At the r2SCAN+rVV10 shifted to the HSE06 gap level, Tl₂PbBe₂F₈ [#166] shows a refractive index for 589 nm light polarised normal to the c axis of 1.80 and a refractive index for 589 nm light polarised parallel to the c-axis of 1.77.
According to r2SCAN+rVV10, AuInTe₂ [#60] has an electric field gradient Vzz at In of -0.95 ×10²¹ V/m², an EFG asymmetry parameter η at the In site of 0.80, a size of the In NMR quadrupolar coupling CQ of 17.7 MHz, a highest-frequency In NQR line of 2.79 MHz, an electric field gradient Vzz at Te of 12.9 ×10²¹ V/m² and an EFG asymmetry parameter η at the Te site of 0.59.
At the r2SCAN+rVV10 level, La₆Sb₂PSe₃ [#12] shows a Fermi-level density of states of 0.39 per eV per atom.
At the r2SCAN meta-GGA level, Fe₃Co [#67] shows a hyperbolic bandwidth of 0.00 eV and an interband ε2 averaged over 800–2500 nm of 26.
According to r2SCAN+rVV10, Y₆PtTe₃Se₂ [#12] has a ΔHf of -1.71 eV per atom.
According to r2SCAN meta-GGA, Sc₄AsTeSe₂ [#10] has a ΔHf of -1.64 eV per atom.
At the r2SCAN meta-GGA level, Sc₂Ir₄GaSi₃ [#115] shows a λ at the reflectance dip of 570 nm and a dip reflectivity R_dip of 45 %.
At the r2SCAN meta-GGA level, Zr₄C₂BiS [#187] shows a CIE 1976 lightness of 78, a color coordinate a* of 0.00, a b* value of 9 and a C* of 9.
At the r2SCAN meta-GGA level, LiAgNpO₅ [#15] shows an energy above the hull (EAH) of 88 meV/atom, an atomisation energy per atom of 4.79 eV per atom, a mass per unit volume of 6.49 g/cm3 and a formation energy per atom including spin-orbit coupling of -1.964 eV per atom.
At the r2SCAN meta-GGA level, Ca₂CuAu₇ [#115] shows a size of the Cu NMR quadrupolar coupling CQ of 12.7 MHz and a highest-frequency Cu NQR line of 6.33 MHz.
At the r2SCAN meta-GGA level, Ta₂Cr₂C₃ [#12] shows an unsigned on-site spin magnetic moment (Cr, w/ SOC) of 1.32 μ_B.
At the r2SCAN meta-GGA level, La₂Mg₁₆Sn [#160] shows a La 5d electron count per atom (filled states) of 3.0, an occupied La 5d band center relative to the Fermi level of -1.38 eV, a La 4f electron count per atom (filled states) of 0.1, an occupied La 4f band center relative to the Fermi level of -0.89 eV, a Sn 5s electron count per atom (filled states) of 1.8 and an occupied Sn 5s band center relative to the Fermi level of -7.51 eV.
At the r2SCAN meta-GGA level, CaLa₃Ni₈ [#160] shows a volume per atom of 15.9 A^3/atom.
At the r2SCAN meta-GGA level, SrMnFeAs₂ [#119] shows a d(log moment)/d(log volume) of 0.47 and a bulk modulus of elasticity of 55.9 GPa.
At the r2SCAN shifted to the HSE06 gap level, strontium metaborate [#60] shows an energy at which direct absorption first reaches 1 per micrometre of 7.10 eV, a calculated absorption threshold measured from the band-gap energy of 0.27 eV, an energy at which direct absorption first reaches 10 per micrometre of 8.45 eV, an α at 589 nm (direct transitions only) of 0.00 per μm and a theoretical maximum power conversion efficiency of a 0.5 μm thick solar cell from direct absorption of 0.0 %.
At the r2SCAN meta-GGA level, Ta₅AlB₂ [#140] shows a maximum ρλ over the transport axes of 22.9 ×10⁻¹⁶ Ω m².
At the r2SCAN meta-GGA level, La₂YSn [#123] shows a C11 of 75.8 GPa, a C12 of 23.5 GPa, a C13 of 36.0 GPa, a C33 of 78.6 GPa, a C44 of 39.4 GPa and a C66 of 24.6 GPa.
At the r2SCAN meta-GGA level, BaLa2O4 [Cmcm] shows a r2SCAN-calculated gap in the absence of spin-orbit effects of 3.06 eV.
As measured, PbSnO3 (Fd-3m) has a volume of 15.39 Å³/atom (diffraction). According to r2SCAN meta-GGA, defect pyrochlore lead metastannate has a volume per atom of 15.0 A^3/atom.
According to r2SCAN meta-GGA, V₆PdPt [#200] has an ε2 at 3 eV excluding the intraband (Drude) term of 17 and an ε2 at 5 eV excluding the intraband (Drude) term of 8.5.
According to r2SCAN meta-GGA, La₂Ni₃InSi₄ [#115] has an ε2 at 3 eV excluding the intraband (Drude) term of 14 and an ε2 at 5 eV excluding the intraband (Drude) term of 13.
At the r2SCAN meta-GGA level, ScNi5In7 [Imm2] shows a 3d-projected local density of states at the Fermi level per eV per scandium atom of 1.11, a 3d-projected local density of states at the Fermi level per eV per nickel atom of 0.79, a 5s-projected local density of states at the Fermi level per eV per indium atom of 0.050 and a 5p-projected local density of states at the Fermi level per eV per indium atom of 0.27.
At the r2SCAN meta-GGA level, NaSm2IrO6 [P21/c] shows an electric field gradient Vzz at Na of 1.04 ×10²¹ V/m², an EFG asymmetry parameter η at the Na site of 0.43, a size of the Na NMR quadrupolar coupling CQ of 2.62 MHz and a highest-frequency Na NQR line of 1.35 MHz.
At the r2SCAN meta-GGA level, NaAgTcCl₆ [#163] shows a largest spin magnetic moment in an atom-centered sphere of 2.06 μ_B.
According to r2SCAN meta-GGA, TaNiGe [Pnma] has a size of the Ni NMR quadrupolar coupling CQ of 8.43 MHz, a highest-frequency Ni NQR line of 4.36 MHz, an electric field gradient Vzz at Ge of 4.64 ×10²¹ V/m², an EFG asymmetry parameter η at the Ge site of 0.02, a size of the Ge NMR quadrupolar coupling CQ of 22.0 MHz and a highest-frequency Ge NQR line of 3.67 MHz.
At the r2SCAN meta-GGA level, ScTiFeSi₂ [#12] shows a G-modulus of 91.7 GPa, an elastic modulus of 220 GPa, a Poisson coefficient of 0.20, a mass per unit volume of 4.51 g/cm3, a bulk modulus of elasticity of 123 GPa and an A^U of 0.10.
At the r2SCAN meta-GGA level, Rb₂Na(CO₃)₂ [#166] shows a λ at the reflectance dip of 560 nm and a dip reflectivity R_dip of 1 %.
At the r2SCAN meta-GGA level, V12CuGa3 [Pmmm] shows a ΔHf of -0.17 eV per atom.
According to r2SCAN meta-GGA, lithium selenate [#148] has an electron mass m* in the basal (ab) plane of 0.76 m0 and a conduction-band effective mass along c of 0.75 m0.
According to r2SCAN meta-GGA, Nb₂VCo₃ [#194] has an ε2 at 0.5 eV excluding the intraband (Drude) term of 97, an ε2 at 0.75 eV excluding the intraband (Drude) term of 65, an ε2 at 1 eV excluding the intraband (Drude) term of 57, an ε2 at 1.25 eV excluding the intraband (Drude) term of 48, an ε2 at 1.5 eV excluding the intraband (Drude) term of 41 and an ε2 at 2 eV excluding the intraband (Drude) term of 34.
At the r2SCAN meta-GGA level, La3PtSn3 [C2/m] shows a 5d-projected local density of states at the Fermi level per eV per lanthanum atom of 0.75, a 4f-projected local density of states at the Fermi level per eV per lanthanum atom of 0.060, a 5d-projected local density of states at the Fermi level per eV per platinum atom of 0.16, a 5s-projected local density of states at the Fermi level per eV per tin atom of 0.019 and a 5p-projected local density of states at the Fermi level per eV per tin atom of 0.25.
At the r2SCAN+rVV10 level, Sb2Po2Se [R-3m] shows a CIE 1976 lightness of 88, a color coordinate a* of 0.00, a b* value of -1 and a C* of 1.